DFT results

Task: estimate the r²SCAN+rVV10 result for MnSc2HfSe6 in Fdd2.
Answer: calculated band-gap energy 0.68 eV

Task: estimate the r²SCAN+U result for Co₂Au₂O₅ in C2/m.
Answer: calculated band-gap energy 0.00 eV

Task: estimate the HSE06 result for Ga2IrO6 in P21212.
Answer: calculated band-gap energy 1.28 eV

Task: estimate the r2SCAN result for CuPd2F6 in P21/c.
Answer: calculated band-gap energy 0.92 eV

Task: estimate the r²SCAN+rVV10 result for MoMn₂As₂ in C2/m.
Answer: calculated band-gap energy 0.00 eV

Q: What does HSE06 give for FeVO₃ in C2/m?
A: The calculated band-gap energy is 0.92 eV.

Q: What does HSE06 give for NaScTe₂ in R-3m?
A: The calculated band-gap energy is 1.46 eV.
In the lab, NaScTe2 (R-3m) shows a band gap of 1.2 eV (powder, optical absorption).

Task: estimate the r2SCAN result for VWN₃ in C2/c.
Answer: calculated band-gap energy 0.00 eV

Task: estimate the HSE06 result for antifluorite K₂ReCl₆.
Answer: calculated band-gap energy 2.72 eV

Q: What does r²SCAN+rVV10 give for Bi₂SbTe₅ in R-3m?
A: The calculated band-gap energy is 0.00 eV.

Q: What does r2SCAN give for HfMoFe₄Ga₂ in P4/mmm?
A: The calculated band-gap energy is 0.00 eV.

Q: What does r2SCAN give for LaHfFe2 in P21/m?
A: The calculated band-gap energy is 0.00 eV.